Experiment gives CuSeO3 (P21/c) at ambient pressure a volume of 13.36 Å³/atom (diffraction). According to CHGNet 0.3.0+D3(BJ) (machine-learned potential), copper selenite (space group P-1, #2) (at 4 gigapascals) (remark: not the ground state) has a volume of 11.6 Å³ per atom.

At the DD-r2SCANH+SOC level, Ba3Ga3Ge2SbO14 (space group P321, #150) shows a calculated direct band gap of 6.684 eV.

According to SCAN, Ru3Pt2Ni (space group P4/mmm, #123) (+0.75% biaxial strain parallel to (100)) has a D(E) averaged from about 0.2 eV below to about 0.2 eV above E_F of 1.156 states/eV per atom.

According to PBEsol, KNa2SbO4 (space group I-42m, #121) has a bulk modulus B_0 of 38 GPa.

According to r²SCAN, SrAuSi (space group I-4m2, #119) has a phonon contribution to the basal-plane electrical resistivity at 300 K of 106.0 μΩ-cm, a phonon-induced electrical resistivity in the c direction at 300 K of 99.99 μΩ-cm, an electron-phonon coupling strength λ of 0.740 and an electron mean free path at 300 K of 2.777 nm.

When AlN (P63mc) is measured, the volume is 10.43 Å³/atom (diffraction). At the MEAM (force field) level, AlN (space group P63/mmc) shows a volume of 9.0 Å³ per atom.

At the MACE-MPA-0 (machine-learned potential) level, Zr4TiNb3Ge4 (space group I-42m, #121) shows a ΔH_f of -0.73 eV/atom.

At the PBEsol level, Eu2Mg4AgAu (space group Amm2, #38) shows a D_calc of 6.075 g/cm3, an average distance from each atom to its closest neighbor of 2.892 angstrom, a unit-cell edge length a of 8.285 angstrom, a unit cell dimension b of 4.376 angstrom, a lattice parameter c of 10.65 angstrom and a mean interatomic distance between gold and its 9 nearest neighbouring atoms of 2.926 angstrom.

At the HSE06 level, WPdNi2 (space group I-4m2, #119) shows a ΔH_f of 0.07 eV/atom.

At the r²SCAN level, NaAg4Br5 (space group I4/mmm, #139) (-0.8% biaxial strain parallel to (001)) shows a volume of 24.3 Å³ per atom.

At the MACE-MPA-0 (machine-learned potential) level, PbSiO4 (space group I-4, #82) shows a ΔH_f of -1.81 eV/atom.

According to HSE06, Li2PdIn (space group F-43m, #216) has a D(E) averaged from about 0.2 eV below to about 0.2 eV above E_F of 0.317 states/eV per atom and a Fermi-surface average of v_F of 10.59 10⁵ m/s.